| Formula | Symmetry | Case | Theory | Result | expt. |
|---|---|---|---|---|---|
| VAs2 | C2/m | - | r²SCAN | energy of formation -0.43 eV/atom | - |
| TbOsPO | P4/nmm, tetragonal | - | PBEsol, fully quasi-harmonic | mean linear thermal expansion at 300 K in the full quasi-harmonic approximation by PBEsol 7.3 10⁻⁶/K | - |
| HfIrGe | P31m | no spin | r²SCAN | density 14.93 g/cm³; cohesive energy 6.68 eV/atom; states at Fermi level 0.448 per eV per atom | - |
| La3Y4Pd2Ag3 | P4/mmm | - | r²SCAN | energy of formation -0.43 eV/atom | - |
| TiSi | Cmcm | - | PBEsol with the coupling to phonons | Sommerfeld coefficient γ 1.67 mJ/(mol K²) | - |
| LuCuGe | P6_3mc, hexagonal | - | PBEsol, at 300 K with vibrations | volume at 300 K with vibrations by PBEsol 17.43 Å³ per atom | - |
| DyAu2Al2 | P4/nmm, tetragonal | - | isotropic Eliashberg theory in r2SCAN | superconducting temperature by isotropic Eliashberg theory 0.5 K | - |
| Ta4CoSi | P4/mcc, tetragonal | - | r2SCAN+rVV10 | energy of formation -0.41 eV/atom | - |
| CdGa2Te2Cl4 | P2/m, monoclinic | - | r2SCAN+rVV10 | lowest optical vibration at Γ 34 cm⁻¹; highest vibration at Γ, with the longitudinal shift 412 cm⁻¹ | - |
| LuTiNbO6 | R3, rhombohedral | - | r²SCAN | density 5.77 g/cm³; energy above competing phases 64 meV/atom; cohesive energy 6.94 eV/atom | - |
| TeSeO4 | P2_1, monoclinic | - | a learned potential, harmonic, on a structure that the potential relaxed and DFT didn't | lowest optical phonon at Γ (negative if imaginary) by a learned potential 41 cm⁻¹; highest phonon at Γ without the LO shift by a learned potential 920 cm⁻¹; lowest phonon among the waves that double the cell (negative if imaginary) by a learned potential 18 cm⁻¹; most imaginary phonon (negative, or 0 if there is none) by a learned potential 0 cm⁻¹; top of the phonon spectrum by a learned potential 938 cm⁻¹; mean phonon frequency by a learned potential 348 cm⁻¹ | - |
| CsRbMoO4 | P3m1, trigonal | - | r²SCAN | volume 22.2 Å³/atom | - |
| ZnMoTeO6 | P2_12_12, orthorhombic | - | HSE06 with spin-orbit coupling | share of the conduction edge's spins on one axis in HSE06 100 %; spin splitting at the conduction edge in HSE06 18 meV; band gap with spin-orbit coupling in HSE06 4.32 eV; spin splitting at the valence edge in HSE06 8 meV; Rashba coefficient of the conduction edge in HSE06 0.28 eV Å; overall share of the conduction edge's spins on one axis in HSE06 100 % | - |
| CaSnSb2Br4 | P21/m | - | HSE06 | computed least direct gap 1.65 eV | - |
| Lu2O2S | P-3m1 | - | r²SCAN | computed band gap 3.48 eV | band gap = 4.48 eV (powder, diffuse reflectance) |
| Pd6SiTe2 | P-62m, hexagonal | - | PBE | computed band gap 0.00 eV | - |